Within mBEEF, Ti2TaV3C4 (No. 164) is found to have a density of electronic states g(E) within roughly 0.2 eV on either side of the Fermi level of 0.456 states/eV per atom, a spin polarisation in the vicinity of the Fermi level of 21.57 % and a maximum site-projected spin moment of 1.150 μB.
Within PBEsol+SOC, double perovskite Ba2CdOsO6 is found to have a net spin moment of 0.17 μB per atom.
Measurements on BaZrO3 (Pm-3m) find a band gap of 5.1 eV (powder, UV-vis diffuse reflectance). Within HSE06@PBE, BaZrO3 (No. 140) is found to have a computed band gap of 5.02 eV.
In the lab, PdIn (Pm-3m) shows a formation enthalpy of -122.8 kJ/mol, or -0.6364 eV/atom (powder, 320 K, liquid-tin solution calorimetry). PdIn (Pm-3m) was studied in HSE06, where its E_f equals -0.72 eV per atom.
Within HSE06, HfMoCo2Si4 (No. 47) is found to have an E_f of -0.14 eV per atom.
Within PET-OMAD-S (machine-learned potential), Ba3In2Bi4 (No. 12) (+1% uniaxial deformation along [001]) is found to have a V/N of 37.5 Å³ per atom.
TaNi4 (No. 87) was studied in MACE-MPA-0 (machine-learned potential), where its V/N equals 12.1 Å³ per atom.
ordered PdGe0.5Si0.5 (No. 26) was studied in revTPSS, where its density of electronic states g(E) within roughly 0.2 eV on either side of the Fermi level equals 0.288 states/eV per atom.
Within PBEsol, Y4LuP5 (No. 87) is found to have a V/N of 21.6 Å³ per atom.
Within r2SCAN, MoCu2B4 (Immm) is found to have a V/N of 8.9 Å³ per atom.
Within vdW-DF, Nb3B4 (No. 71) (+1.6% (010) biaxial strain) is found to have a density of electronic states g(E) within roughly 0.2 eV on either side of the Fermi level of 0.301 states/eV per atom.
MgIrF6 (No. 148) was studied in HSE06, where its computed band gap equals 2.07 eV.
PSeCl (No. 11) (cell parameters taken from AsSeCl) was studied in vdW-DF2, where its onset of the high-absorption region (α ≥ 10/μm) equals 1.874 eV, its R(589 nm) equals 41.70 %, its real refractive index (589 nm) equals 4.394, its k (589 nm) equals 1.028, its real refractive index (193 nm) equals 0.606 and its k (193 nm) equals 1.765.
MgScNO (No. 57) (at 6 gigapascals) was studied in LAK (remark: doubtful), where its reciprocal of the direction-averaged inverse hole effective mass equals 0.526 m₀.
Within r2SCAN, HfVO4 (C2/m) (+2.4% biaxial strain in the (001) plane, other dimensions held) is found to have a maximum site-projected spin moment of 1.027 μB, an elastic strain energy of 15.96 meV atom⁻¹ and an average in-plane normal stress (+ tensile, − compressive) of 8.192 GPa.
ordered PbS0.25Te0.75 (No. 123) (+2% uniaxial deformation along [001]) was studied in HSE06, where its computed minimum direct band gap equals 0.567 eV, its elastic strain energy equals 4.300 meV atom⁻¹ and its uniaxial stress σ (positive in tension) equals 2.030 GPa.